{"formula": "tetragonal CsGaTe2 (cesium gallium telluride)", "sg": "I-42d", "case": "no spin", "expt.": "CsGaTe2 (C2/c): volume = 38.40 Å³/atom (diffraction)", "xc": "r2SCAN", "volume per atom [Å3/atom]": 40}